Computed values

We ran DD-RSH-CAM on BiInO$_{2}$S (P4mm) (keeping the BiGaO$_{2}$S lattice) and found that its theoretical lowest direct band-gap energy E$_{dir}$ is 4.410 eV. We ran HSE06+D3(BJ) on NbOCl$_{2}$Br (C2/m) (external pressure of 8 GPa) and found that its theoretical lowest direct band-gap energy E$_{dir}$ is 2.879 eV. We ran DD-r2SCANH on CuPbAsO$_{4}$ (P$\bar{1}$) (ε$_{biax}$ = +1.5% in the (001) plane, all other strains zero) and found that its theoretical lowest direct band-gap energy E$_{dir}$ is 4.208 eV. We ran DFT-r2SCAN on orthorhombic calcium hydride and found that its theoretical lowest direct band-gap energy E$_{dir}$ is 4.240 eV. When BaZnO$_{2}$ (barium zincate) (R$\bar{3}$m) is calculated with r2SCAN+D4, the theoretical lowest direct band-gap energy E$_{dir}$ is 3.471 eV. When YZnPO (P4/nmm) is calculated with DFT (LDA), the theoretical lowest direct band-gap energy E$_{dir}$ is 1.131 eV. When BaHBrCl (Pm) (external pressure of 1 GPa) is calculated with HISS+SOC, the theoretical lowest direct band-gap energy E$_{dir}$ is 6.875 eV. We ran DFT-HSE06 on Ba2CaMgZn2Se6 (C2/m) and found that its theoretical lowest direct band-gap energy E$_{dir}$ is 2.992 eV. When NaMg$_{2}$AlS$_{4}$ (I$\bar{4}$2m) is calculated with TASK, the theoretical lowest direct band-gap energy E$_{dir}$ is 5.572 eV. We ran DFT-HSE06 on chalcopyrite AgAlS2 (I-42d) and found that its theoretical lowest direct band-gap energy E$_{dir}$ is 3.183 eV. Measurements on AgAlS2 (I-42d) find a band gap of 3.13 eV (single crystal, room-temperature gap). When BaTiN2 (P4/nmm) is calculated with DFT-PBEsol, the theoretical lowest direct band-gap energy E$_{dir}$ is 0.750 eV. We ran HISS on LaLuCu$_{2}$O$_{2}$Te$_{2}$ (P4mm) and found that its theoretical lowest direct band-gap energy E$_{dir}$ is 2.557 eV.